CaMo2O5 [P21/m], +3% biaxial strain in the (100) plane by HSE03 (remark: doubtful: the cell isn't fully relaxed) -> cell volume per atom 13.4 Å³ per atom
anorpiment (arsenious sulfide) by PET-OMat-S+D3(BJ) (machine-learned potential) -> cell volume per atom 23.6 Å³ per atom; vs measured: volume = 24.42 Å³/atom (diffraction)
Ca2In2S5 [P-3m1, #164], biaxial ε∥ = +1.6%, (0001) plane by r²SCAN+D3(BJ) -> cell volume per atom 25.3 Å³ per atom
AsCa4ClS2 [I4/mmm, #139] by PET-MAD-S 1.6 (machine-learned potential) -> cell volume per atom 24.4 Å³ per atom